With HSE06, we obtain for C18H15N5O (space group P-1, triclinic) a theoretical least direct gap of 3.40 eV and a theoretical band gap with spin-orbit coupling of 3.35 eV.
With r2SCAN, we obtain for W2Mo13 (space group P-1, triclinic) a theoretical band gap with spin-orbit coupling of 0.00 eV.
Calculations on Au6Zn2Ge (space group C2/m, monoclinic) with r2SCAN yield a states at Fermi level with spin-orbit coupling of 0.28 per eV per atom.
Calculations on Sn-119 Mossbauer data on La2PdSn2 (space group C2/m, monoclinic) with r2SCAN yield a mean isomer shift against CaSnO3 or SnO2 of 1.87 mm/s.
Calculations on LaPd8P2 (space group C2/m, monoclinic) with r2SCAN yield a field gradient Vzz (La) of -3.11 ×10²¹ V/m², a field gradient's asymmetry (La) of 0.44, a quadrupole coupling size (La) of 15.5 MHz, a highest NQR line (La) of 3.25 MHz, a field gradient Vzz (P) of -2.62 ×10²¹ V/m² and a field gradient's asymmetry (P) of 0.89.
Calculations on MgHfIrAl (space group F-43m, cubic) with r2SCAN yield an energy above hull of 56 meV/atom, a cohesive energy of 5.40 eV/atom, a density of 10.76 g/cm³ and a formation energy with spin-orbit coupling of -0.710 eV/atom.
With r2SCAN+U, we obtain for K3Ag2FeF9 (space group C2/m) a volume of 16 Å³ per atom.
With r2SCAN, we obtain for BaMg2In3 (space group P6_3/mmc, hexagonal) a plasma frequency of 4.42 eV, a rms Fermi velocity of 6.43 ×10⁵ m/s, a resistivity times mean free path of 17.2 ×10⁻¹⁶ Ω m², a lowest plasma frequency of 3.59 eV, a highest plasma frequency of 4.78 eV and a resistivity times mean free path along best axis of 15.1 ×10⁻¹⁶ Ω m².
With r2SCAN, we obtain for Pb3O4 (space group Pbam, orthorhombic) an electron effective mass of 0.62 electron masses.
Measurements on CdTiO3 (R-3) find a band gap of 4.03 eV (film, 174.85 nm, UV-Vis transmission) and a band gap of 3.98 eV (film, 125.07 nm, UV-Vis transmission). Calculations on ilmenite-type CdTiO3 with HSE06 yield a theoretical least direct gap of 4.76 eV and a theoretical band gap with spin-orbit coupling of 4.66 eV.
Calculations on TiAuZnGa (space group Pmmm, orthorhombic) with r2SCAN yield an elastic constant (C11) of 186 GPa, an elastic constant (C12) of 107 GPa, an elastic constant (C13) of 96.0 GPa, an elastic constant (C22) of 207 GPa, an elastic constant (C23) of 101 GPa and an elastic constant (C33) of 191 GPa.
Calculations on LaFeGe2 (space group P-1, triclinic) with r2SCAN yield an electrons per atom (filled shells, La 5d) of 2.2, a band centre from the Fermi level (filled shells, La 5d) of -2.60 eV, an electrons per atom (filled shells, La 4f) of 0.2, a band centre from the Fermi level (filled shells, La 4f) of -1.67 eV, an electrons per atom (filled shells, Fe 3d) of 6.8 and a band centre from the Fermi level (filled shells, Fe 3d) of -2.47 eV.
Calculations on YCoAl3 (space group Pnma) with r2SCAN yield a plasma frequency of 3.06 eV, a rms Fermi velocity of 3.85 ×10⁵ m/s, a resistivity times mean free path of 22.2 ×10⁻¹⁶ Ω m², a lowest plasma frequency of 1.93 eV, a highest plasma frequency of 4.26 eV and a resistivity times mean free path along best axis of 12.0 ×10⁻¹⁶ Ω m².
With HSE06, we obtain for RbLaCdSe3 (space group Cmcm, orthorhombic) a theoretical least direct gap of 2.94 eV, a theoretical band gap with spin-orbit coupling of 2.80 eV and a theoretical least direct gap with spin-orbit coupling of 2.80 eV.
Calculations on C14H10Co2O10 (space group P-1, triclinic) with r2SCAN+rVV10 yield an electrons per atom (filled shells, Co 3d) of 7.7, a band centre from the valence band top (filled shells, Co 3d) of -1.79 eV, an electrons per atom (filled shells, H 1s) of 0.6, a band centre from the valence band top (filled shells, H 1s) of -5.00 eV, an electrons per atom (filled shells, C 2p) of 2.4 and a band centre from the valence band top (filled shells, C 2p) of -5.34 eV.
Calculations on AgCdInSe3 (space group Cm, monoclinic) with r2SCAN+rVV10 yield an electron mass (along b) of 0.055 m_e, an electron mass (at 19° from c) of 0.082 m_e and an electron mass (at 19° from the normal to the bc plane) of 0.085 m_e.
With r2SCAN, we obtain for Sc5MgGa4 (space group P4/mmm, tetragonal) a nearest neighbours (Sc–Ga) of 2.87 Å and a nearest neighbours (Sc–Mg) of 3.06 Å.
Calculations on CuGe (space group P63/mmc) with r2SCAN yield a width of hyperbolic range of 0.00 eV and a mean interband ε2 from 800 to 2500 nm of 42.
Calculations on ScNb2Ru3 (space group P4/mmm) with r2SCAN yield an electrons per atom (filled shells, Sc 3d) of 1.8, a band centre from the Fermi level (filled shells, Sc 3d) of -2.69 eV, an electrons per atom (filled shells, Nb 4d) of 4.0, a band centre from the Fermi level (filled shells, Nb 4d) of -3.56 eV, an electrons per atom (filled shells, Ru 4d) of 7.3 and a band centre from the Fermi level (filled shells, Ru 4d) of -3.24 eV.
With r2SCAN+U, we obtain for Na6Fe2(CO3)4(SO4) (space group Fddd, orthorhombic) a field gradient Vzz (Fe) of 17.6 ×10²¹ V/m², a field gradient's asymmetry (Fe) of 0.50, a field gradient Vzz (C) of 3.10 ×10²¹ V/m², a field gradient's asymmetry (C) of 0.08, a field gradient Vzz (S) of 0.013 ×10²¹ V/m² and a field gradient's asymmetry (S) of 0.82.
With r2SCAN+U, we obtain for ZnNiRhO4 (space group Imma, orthorhombic) an electrons per atom (filled shells, Zn 3d) of 9.9, a band centre from the Fermi level (filled shells, Zn 3d) of -5.56 eV, an electrons per atom (filled shells, Ni 3d) of 8.2, a band centre from the Fermi level (filled shells, Ni 3d) of -3.25 eV, an electrons per atom (filled shells, Rh 4d) of 7.0 and a band centre from the Fermi level (filled shells, Rh 4d) of -3.00 eV.
Calculations on Ca2Pt4Al3Si (space group P-4m2, tetragonal) with r2SCAN yield an interband ε2 (0.5 eV) of 91, an interband ε2 (0.75 eV) of 52, an interband ε2 (1 eV) of 53, an interband ε2 (1.25 eV) of 45, an interband ε2 (1.5 eV) of 30 and an interband ε2 (2 eV) of 13.
Calculations on CaMg14VO16 (space group P4/mmm, tetragonal) with r2SCAN+U yield a bulk modulus of 162 GPa.
Calculations on LaRh2Sn2 (space group I4/mmm, tetragonal) with r2SCAN yield a field gradient Vzz (Sn) of 8.53 ×10²¹ V/m² and a field gradient's asymmetry (Sn) of 0.00.